Computed values

| Compound | Space group | System | Functional | Remark | Average volume per atom [Å^3/atom] | measured |
|---|---|---|---|---|---|---|
| nickeline (NiAs) | P63/mmc | +0.75% isotropic strain within the (0001) plane | CHGNet 0.3.0 (machine-learned potential) | - | 14.4 | unstrained NiAs (P63/mmc): volume 14.07 Å³/atom (diffraction) |
| chalcopyrite MgGeAs2 | - | - | DFT-r2SCAN | - | 24.6 | - |
| C4H3FeO4P | Cc | - | r2SCAN+D3(BJ) | - | 13.2 | volume 14.06 Å³/atom (123 K, diffraction) |
| Ge5SnS5Se | P3m1 | at p = 3 GPa | DFT-PBEsol | - | 19.3 | - |
| Sn3TiS4Te4 | C2 | +1.5% isotropic strain within the (100) plane | DFT-r2SCAN | - | 28.4 | - |
| BiInCuNi3 | P-6m2 | - | DFT-PBEsol | - | 14.6 | - |
| MnCN2 | P63/mmc | - | DFT (LDA) | not the ground state; doubtful: it relaxed to a cell whose proportions differ from the given one's by over 8% | 8.4 | - |
| PtK2Br6 | P4/mnc | - | CHGNet 0.3.0+D3(BJ) (machine-learned potential) | - | 29.0 | PtK2Br6 (Fm-3m): volume 30.80 Å³/atom (diffraction) |